DFT-PBE run on GaAl2BN4 (space group Pm) finished: a-axis length = 4.879 Å, lattice parameter b = 3.033 Å, cell length c = 5.255 Å, mass per unit volume = 4.068 g cm⁻³, mean NN distance = 1.747 Å, β (conventional cell) = 90.62 °
DFT-PBEsol run on InAl2Sb3 (space group P3m1) finished: a-axis length = 4.415 Å, cell length c = 21.84 Å, mass per unit volume = 4.812 g cm⁻³, mean NN distance = 2.688 Å
DFT-PBEsol run on La4YLuO9 (space group Cm), biaxial ε_∥ = +0.5%, (100) plane finished: a-axis length = 13.45 Å, lattice parameter b = 3.864 Å, cell length c = 8.934 Å, mass per unit volume = 7.099 g cm⁻³, mean NN distance = 2.293 Å, min. Y–1NN distance = 2.213 Å
rev-vdW-DF2 run on WMo3Se2Te6 (space group P3m1) finished: a-axis length = 3.476 Å, cell length c = 27.60 Å, mass per unit volume = 8.021 g cm⁻³, mean NN distance = 2.673 Å
DFT-PBEsol run on FeAl6 (space group Cmcm) finished: a-axis length = 7.376 Å, lattice parameter b = 6.425 Å, cell length c = 8.717 Å, mass per unit volume = 3.501 g cm⁻³, mean NN distance = 2.478 Å; vs lab value: a = 7.437 Å (diffraction, on the paper's own axes), density 3.45 g/cm³ (orthorhombic)
DFT (LDA) run on HfNbV2O8 (space group P2/m) finished: a-axis length = 4.611 Å, lattice parameter b = 3.010 Å, cell length c = 9.234 Å, mass per unit volume = 6.494 g cm⁻³, mean NN distance = 1.943 Å, β (conventional cell) = 90.29 °
DFT-PBE run on ordered Cd0.5Hg0.5Te (space group P3m1) finished: a-axis length = 4.691 Å, cell length c = 7.687 Å, mass per unit volume = 6.441 g cm⁻³, mean NN distance = 2.874 Å, min. Te–1NN distance = 2.870 Å, d_max from Te to its first coordination shell = 2.886 Å
DFT-PBE run on Mn3Ir (space group P6_3/mmc), uniaxial [1-100] strain of +3% finished: a-axis length = 5.272 Å, cell length c = 4.015 Å, mass per unit volume = 12.52 g cm⁻³, mean NN distance = 2.457 Å, min. Mn–1NN distance = 2.412 Å, d_max from Mn to its first coordination shell = 2.831 Å; vs lab value: unstrained Mn3Ir (L12 (AuCu3 type), Pm-3m): density 11.07 g/cm³
DFT-PBEsol run on TiPBr, freestanding sheet, uniaxially strained in-plane by -3%, normal to a shortest lattice vector finished: a-axis length = 3.511 Å, lattice parameter b = 4.670 Å, mean NN distance = 2.421 Å, separation of the outermost nuclei along the surface normal = 5.492 Å, min. P–1NN distance = 2.335 Å, d_max from P to its first coordination shell = 2.449 Å
DFT-PBEsol run on FePO3 (space group R3m), -1.5% biaxial strain in the (0001) plane finished: a-axis length = 5.352 Å, cell length c = 7.478 Å, mass per unit volume = 3.620 g cm⁻³, mean NN distance = 1.701 Å, min. Fe–1NN distance = 1.887 Å, d_max from Fe to its first coordination shell = 1.887 Å
DFT-PBEsol run on TiSi2C3 (space group P3m1), -3% biaxial strain in the (0001) plane finished: a-axis length = 3.053 Å, cell length c = 15.86 Å, mass per unit volume = 3.632 g cm⁻³, mean NN distance = 1.883 Å, min. C–1NN distance = 1.862 Å, d_max from C to its first coordination shell = 2.072 Å
DFT (LDA) run on Li7TaO6 (space group R3) finished: a-axis length = 5.444 Å, cell length c = 14.41 Å, mass per unit volume = 4.383 g cm⁻³, mean NN distance = 1.886 Å, min. O–1NN distance = 1.827 Å, d_max from O to its first coordination shell = 2.050 Å
DFT-r2SCAN run on In2TeS (space group Fmmm), -2% biaxial strain in the (100) plane finished: a-axis length = 7.046 Å, lattice parameter b = 11.52 Å, cell length c = 11.54 Å, mass per unit volume = 5.525 g cm⁻³, mean NN distance = 2.824 Å, min. S–1NN distance = 2.505 Å
DFT-r2SCAN run on HgZnSTe (space group R3m) finished: a-axis length = 4.205 Å, cell length c = 21.27 Å, mass per unit volume = 6.509 g cm⁻³, mean NN distance = 2.540 Å
DFT-PBE run on MgY4ScRu2 (space group R-3m) finished: a-axis length = 5.034 Å, cell length c = 24.93 Å, mass per unit volume = 5.711 g cm⁻³, mean NN distance = 3.062 Å
DFT-PBE run on V2As2P (space group C2/m) finished: a-axis length = 12.89 Å, lattice parameter b = 3.138 Å, cell length c = 9.596 Å, β (conventional cell) = 125.0 °
DFT-r2SCAN run on FeP2S4 (space group Pnma), pressure: 3 GPa (remark: doubtful) finished: a-axis length = 10.43 Å, lattice parameter b = 3.330 Å, cell length c = 13.46 Å, mass per unit volume = 3.496 g cm⁻³, mean NN distance = 2.169 Å, average distance from the P site to its first coordination shell = 2.622 Å
DFT-PBEsol run on Na2CaSnO4 (space group C2/m), +0.8% biaxial strain in the (010) plane finished: a-axis length = 11.22 Å, lattice parameter b = 3.247 Å, cell length c = 5.771 Å, mass per unit volume = 4.315 g cm⁻³, mean NN distance = 2.202 Å, min. O–1NN distance = 2.073 Å
DFT-PBEsol run on Li2MgIn (space group Fm-3m) finished: a-axis length = 6.629 Å, mass per unit volume = 3.489 g cm⁻³, mean NN distance = 2.870 Å
DFT-PBEsol run on CaPd5 (space group P6/mmm) finished: a-axis length = 5.257 Å, cell length c = 4.385 Å, mass per unit volume = 9.053 g cm⁻³, mean NN distance = 2.709 Å, min. Ca–1NN distance = 3.035 Å, d_max from Ca to its first coordination shell = 3.423 Å; vs lab value: a = 5.147, c = 4.224 Å (diffraction)
DFT-PBE run on Ni2TlS2 (space group I4/mmm) finished: a-axis length = 3.807 Å, cell length c = 12.91 Å, mass per unit volume = 6.848 g cm⁻³, mean NN distance = 2.473 Å; vs lab value: a = 3.79, c = 12.77 Å (ThCr2Si2-type tetragonal, 300 K, powder XRD)
DFT-PBEsol run on Pt2Mo-type MoNi2 (space group Immm) finished: a-axis length = 2.590 Å, lattice parameter b = 3.613 Å, cell length c = 7.616 Å, mass per unit volume = 9.938 g cm⁻³, mean NN distance = 2.519 Å, min. Ni–1NN distance = 2.519 Å
DFT-r2SCAN run on sodium lanthanum titanate (NaLaTi2O6) (space group P4/mmm), biaxial ε_∥ = -1%, (110) plane finished: a-axis length = 3.862 Å, cell length c = 7.748 Å, mass per unit volume = 5.083 g cm⁻³, mean NN distance = 2.072 Å, min. Na–1NN distance = 2.707 Å, d_max from Na to its first coordination shell = 2.824 Å
DFT-PBEsol run on Pt3AgCuIn (space group P-6m2), pressure: 2.5 GPa finished: a-axis length = 4.436 Å, cell length c = 5.439 Å, mass per unit volume = 15.62 g cm⁻³, mean NN distance = 2.594 Å, average distance from the Pt site to its first coordination shell = 2.848 Å
DFT-PBEsol run on PtIrSi2 (space group Pmn2_1), biaxial ε_∥ = -2%, (001) plane finished: a-axis length = 3.472 Å, lattice parameter b = 5.319 Å, cell length c = 6.142 Å, mass per unit volume = 12.98 g cm⁻³, mean NN distance = 2.395 Å, min. Pt–1NN distance = 2.391 Å
DFT-PBE run on Ag5CuIn2 (space group Pmm2), uniaxial [010] strain of +3% finished: a-axis length = 4.742 Å, lattice parameter b = 6.078 Å, cell length c = 5.094 Å, mass per unit volume = 9.417 g cm⁻³, mean NN distance = 2.908 Å, min. In–1NN distance = 2.886 Å
rev-vdW-DF2 run on AsAl3B2N6 (space group P3m1), at 1.5 GPa finished: a-axis length = 2.912 Å, cell length c = 15.39 Å, mass per unit volume = 3.841 g cm⁻³, mean NN distance = 1.734 Å, min. B–1NN distance = 1.516 Å, d_max from B to its first coordination shell = 1.734 Å
DFT-PBEsol run on 2H-silicon carbide (space group P6_3mc), biaxial ε_∥ = +2%, (11-20) plane finished: a-axis length = 3.123 Å, cell length c = 5.158 Å, mass per unit volume = 3.096 g cm⁻³, mean NN distance = 1.900 Å, min. Si–1NN distance = 1.900 Å, d_max from Si to its first coordination shell = 1.933 Å; vs lab value: unstrained SiC (2H wurtzite, P63mc): density 3.2 g/cm³ (single crystal, X-ray density, X-ray diffraction); unstrained SiC (α, wurtzite, P63mc): a = 3.081, c = 5.039 Å
PBE+D3(BJ) run on AlB2As3 (space group P-6m2), pressure: 2 GPa finished: a-axis length = 3.367 Å, cell length c = 20.59 Å, mass per unit volume = 4.491 g cm⁻³, mean NN distance = 2.084 Å, min. B–1NN distance = 1.944 Å, d_max from B to its first coordination shell = 2.116 Å
DFT-PBEsol run on Ru5Ir (space group P-6m2), uniaxial [1-100] strain of +2.4% finished: a-axis length = 2.741 Å, cell length c = 12.72 Å, mass per unit volume = 14.20 g cm⁻³, mean NN distance = 2.622 Å, min. Ru–1NN distance = 2.608 Å, d_max from Ru to its first coordination shell = 2.741 Å
DFT-PBEsol run on Sb3In2GaSe6Te3, freestanding sheet finished: a-axis length = 6.932 Å, mean NN distance = 2.774 Å, separation of the outermost nuclei along the surface normal = 6.641 Å
DFT-PBEsol run on Mn6CuAlC2 (space group P4/mmm) finished: a-axis length = 3.764 Å, cell length c = 7.557 Å, mass per unit volume = 6.890 g cm⁻³, mean NN distance = 2.037 Å